Calculated properties

We ran r2SCAN on Cu substituting for Cd (site 2 of 6) in Cd8S7Se in Pmm2 (1 in 16) and found that its total magnetization of the cell is 1 μ_B and its maximum atom-resolved spin moment is 0.366 μ_B.
We ran PBEsol+DMFT on the (001) surface of MoBa2O4 in I4/mmm, no. 139 (thickness t = 20.2 Å) and found that its largest long-lived d-shell local moment in the paramagnetic state is 1.087 μ_B, its largest instantaneous d-electron local moment is 1.939 μ_B and its quasi-particle mass in units of the bare band mass is 2.231.
We ran r2SCAN+D3(BJ) on a neutral vacant S site (Va_S) (site 6 of 8) in ordered VW0.5Mo0.5S4 in P3m1, no. 156 (36-atom supercell, referenced to the pure elements) and found that its defect formation enthalpy ΔHf is 3.5 eV.
When Ge on the Sb site (Ge_Sb) (3-fold site) in BaSb3 in C2/m, no. 12 (1-in-24 replacement) is calculated with r2SCAN+SOC, the near-Fermi-level density of states (DOS, window half-width ≈ 0.4 eV) is 0.153 states/eV per atom.
We ran PBEsol on Pt3Rh2 in I4/mmm, no. 139 and found that its atomic volume is 14 Å³ per atom.
When Cd substituting for Mn in VCr2Mn in I4/mmm (1 in 8) is calculated with optB86b-vdW (remark: doubtful: it includes the strain energy of another functional's geometry), the substitution energy E_sub is 3.1 eV.
When Ni2VTa5 in P-4m2, no. 115 is calculated with PBEsol+DMFT, the calculated Eg is 0.0 eV.
We ran r2SCAN+SOC on a neutral vacant Se site (Va_Se) (site 2 of 2) in Y4SiSe3 in I4/mmm, no. 139 (32-atom supercell, referenced to the pure elements) and found that its defect formation enthalpy ΔHf is 4.7 eV.
When Ag2Pd5La in I4/mmm, no. 139 is calculated with AM05, the near-Fermi-level density of states (DOS, window half-width ≈ 0.2 eV) is 0.268 states/eV per atom.
We ran r2SCAN on La6PSb5 in C2/m, no. 12 and found that its minimum interatomic distance is 3.126 Å.
We ran PBEsol on the (010) surface of TlNa2As in P21/m, no. 11 (thickness t = 4.5 Å) and found that its surface energy σ is 0.4 J/m^2.
We ran PBEsol on Sc3Ir6Al2Ga19 in P1 (middle pair) and found that its near-Fermi-level density of states (DOS, window half-width ≈ 0.4 eV) is 0.420 states/eV per atom.
When PbCo2Mn in Fm-3m, no. 225 is calculated with PBEsol, the magnetic moment per atom is 1.3 μB per atom.
When Ga on the Mn site (Ga_Mn) (site 2 of 2) in α-manganese(II) molybdate (1-in-4 replacement) is calculated with PBEsol (remark: not the ground state), the substitution energy E_sub is 0.5 eV.
When Mo on the vanadium site (Mo_V) in Rh6VZr in P4/mmm, no. 123 (1-in-4 replacement) is calculated with r2SCAN+SOC, the substitution energy E_sub is 0.5 eV.
When F on the O site (F_O) (14-fold site) in GaBa3O5 in I4/mcm, no. 140 (1-in-20 replacement) is calculated with r2SCAN, the a-axis lattice constant is 7.240 Å, the unit cell dimension c is 11.80 Å, the average bond length at the dopant site (14 nearest neighbors) is 3.064 Å and the atomic volume change ΔΩ/Ω0 is 0.031 %.
When a neutral O vacancy (site 2 of 3) in ScMoO4F in C2/m (28-atom cell) is calculated with r2SCAN, the calculated largest Eg near the Fermi energy is 2.554 eV and the calculated HOMO-LUMO energy gap ΔEHL is 1.406 eV.
We ran HSE06 on ordered In0.4Ga0.6P0.8Sb0.2 in P1, no. 1 and found that its calculated largest Eg near the Fermi energy is 0.360 eV and its calculated HOMO-LUMO energy gap ΔEHL is 0.360 eV.
We ran MACE-MPA-0 (machine-learned potential) on pyrite lithium superoxide and found that its atomic volume is 10 Å³ per atom. Experiment gives LiO2 (Fm-3m) a volume of 8.59 Å³/atom (diffraction).
When a neutral Se antisite on the As site (Se_As) (site 3 of 3) in Sc6As5Se in C2/m, no. 12 (36-atom simulation cell) is calculated with PBEsol, the near-Fermi-level density of states (DOS, window half-width ≈ 0.4 eV) is 0.251 states/eV per atom.
We ran r2SCAN+D3(BJ)-ATM+SOC on a neutral Ca vacancy (20-fold site) in Ca3Ag2Al7 in R-3m (48-atom cell) and found that its near-Fermi-level density of states (DOS, window half-width ≈ 0.4 eV) is 0.373 states/eV per atom.
When Sn2NbZrS8 in Pm, no. 6 is calculated with HSE06+D3(BJ), the near-Fermi-level density of states (DOS, window half-width ≈ 0.4 eV) is 0.183 states/eV per atom.
We ran r2SCAN on As on the N site (As_N) in GaZnNO in Pca21, no. 29 (1-in-8 replacement) and found that its substitution energy E_sub is 2.4 eV.
We ran EV93 on FeCu8 in I4/mmm (remark: not the ground state) and found that its magnetic moment per atom is 0.3 μB per atom.